Computed values

DFT-LDA run on tetragonal Mg2HgCd2S5 (I-4m2), under 1.5 GPa finished: V/N = 22.7 Å^3/atom
rVV10 run on Pt3TeS5 (Cm), +3% uniaxial strain along [010], other dimensions held finished: frequency of the lowest Γ-point optical mode (negative values denote imaginary frequencies) = 56.05 cm-1
r²SCAN+SOC run on trigonal AgLi2LaP2 (P-3m1), under uniaxial strain of +1.5% in the [0001] direction finished: calculated band-gap energy = 0.67 eV
DFT (PBEsol) run on tetragonal HfPd2Au (I4/mmm) finished: θD^el = 304.7 K
DD-r²SCANH run on orthorhombic ordered Mg0.5Zn0.5O (Pmn21), under biaxial strain of +1.6% in the (001) plane finished: calculated lowest direct band-gap energy E_dir = 4.704 eV; vs experiment: Mg0.5Zn0.5O (alloy, P63mc): band gap 4.5 eV (film)
optB88-vdW run on orthorhombic Al3PAsSb (C2221) finished: V/N = 24.6 Å^3/atom
N12 run on ScPdCu (Cmcm) finished: enthalpy of formation = -0.51 eV atom⁻¹
HSE06 hybrid DFT run on tetragonal LaBiCu2O2Te2 (P4mm) finished: theoretical density = 7.893 g cm⁻³, mean nearest-neighbour (NN) spacing = 2.509 Å, lattice parameter a = 4.108 Å, unit cell dimension c = 9.501 Å, average distance from the Bi site to its 4 nearest neighbors = 2.348 Å